DFT results

We ran r²SCAN on AlPtS2 (space group R-3m) and found that its density of electronic states g(E) within roughly 0.2 eV on either side of the Fermi level is 0.431 states/eV per atom, its average electron speed at the Fermi level is 4.356 10⁵ m/s, its unscreened plasma energy averaged over polarisation directions is 3.757 eV, its ħω_p,ab is 4.250 eV, its Drude plasma energy ħω_p along the c axis is 2.494 eV and its directionally averaged resistivity–mean free path product is 18.28 10⁻¹⁶ Ω m².
We ran GGA-PBEsol on NaNbS2 (space group P-6m2) and found that its volume per atom is 17.5 Å³/atom. As measured, NaNbS2 (P63/mmc) has a volume of 17.81 Å³/atom (diffraction).
When GdGa3O6 (space group C2/m) is calculated with HSE, the m_h* (harmonic average over directions) is 0.920 m₀, the max. Γ phonon freq. (computed cell) is 782.9 cm^-1 and the largest on-site spin moment is 6.925 μB.
When AcGaF6 (space group R-3m) (at 8 GPa) is calculated with HSE06+BSE, the binding energy E_bind of the lowest momentum-direct exciton is 1.221 eV and the n_BSE(589 nm) is 1.647.